Simulation summary

| Formula | Space group | Case | Method | Volume per atom [Å³/atom] | lab value |
|---|---|---|---|---|---|
| K<sub>3</sub>TaV<sub>2</sub>O<sub>9</sub> | P4/mmm | - | PBEsol | 11.5 | - |
| 3R-ScCuO<sub>2</sub> | - | - | PET-OMAD-S (machine-learned potential) | 12.6 | volume = 12.75 Å³/atom (diffraction) |
| K<sub>4</sub>ScTaCl<sub>12</sub> | R-3m | - | PET-MAD-S 1.6 (machine-learned potential) | 28.7 | - |
| Hf5SnN6 | C2/m | -1.2% biaxial strain in the (010) plane | PBEsol | 11.9 | - |
| TaNbAsP | Imm2 | -1.2% biaxial strain in the (010) plane | PBE | 16.6 | - |
| Pb2ZrSnO6 | P4mm | -1.2% uniaxial strain along [001] | PBEsol | 14.0 | - |
| RuNiAl<sub>4</sub> | I4/mmm | - | PET-OMat-S (machine-learned potential) | 16.2 | - |
| AlIn<sub>3</sub>Bi<sub>4</sub> | P-43m | - | PBE | 38.3 | - |